Calculated properties

When KNaCu2Se2 (P-3m1) is calculated with PBEsol+D3(BJ), the ΔE_f is -0.62 eV per atom.
When trigonal Hf2S2SeTe (P3m1, trigonal) is calculated with RPA@r2SCAN, the ΔE_f is -1.48 eV per atom.
We ran PBEsol on tetragonal CaNb2Ru3 (P4/mmm, tetragonal) and found that its ΔE_f is -0.16 eV per atom.
We ran PET-OMat-S (machine-learned potential) on pirquitasite (Ag2ZnSnS4) (I-4, tetragonal) and found that its ΔE_f is -0.41 eV per atom.
We ran RPA@r2SCAN on trigonal InGa3N3As (P3m1, trigonal) and found that its ΔE_f is -0.17 eV per atom.
We ran HSE06 on Lu2RuNi3 (R-3m) and found that its ΔE_f is -0.35 eV per atom.
When rhombohedral Ba2LuBiO6 (R-3, rhombohedral) is calculated with SevenNet-l3i5+D3(BJ) (machine-learned potential), the ΔE_f is -2.57 eV per atom.
We ran r²SCAN on tetragonal BaSeO4 (I4_1/amd, tetragonal) and found that its ΔE_f is -1.82 eV per atom. In experiments on BaSeO4 (Pnma), the formation enthalpy is -280 kcal/mol, or -2.024 eV/atom (298 K).
We ran r²SCAN on monoclinic VNb2N3 (Cm, monoclinic) and found that its ΔE_f is -1.29 eV per atom.
We ran BEEF-vdW on PdSn2 (Pnnm) and found that its ΔE_f is -0.30 eV per atom. As measured, PdSn2 (I41/acd) has a formation enthalpy of -150 kJ/mol (at 300 K, by direct drop calorimetry).
We ran PET-MAD-S 1.6 (machine-learned potential) on tetragonal TaNbPd (P4/nmm, tetragonal) and found that its ΔE_f is -0.23 eV per atom.
We ran LDA on monoclinic Sn5Pb3Si2 (Cm, monoclinic) and found that its ΔE_f is 0.17 eV per atom.
We ran PET-OMat-S (machine-learned potential) on trigonal SrCaNI (P-3m1, trigonal) and found that its ΔE_f is -1.20 eV per atom.
When hexagonal ZrNbAl4 (P6/mmm, hexagonal) is calculated with LDA, the ΔE_f is -0.31 eV per atom.
We ran r2SCAN+D3(BJ) on orthorhombic AgC2N3 (Cmcm, orthorhombic) and found that its ΔE_f is 0.36 eV per atom.
We ran PET-OMAD-S (machine-learned potential) on trigonal BaCa2Sb2 (P-3m1, trigonal) and found that its ΔE_f is -1.06 eV per atom.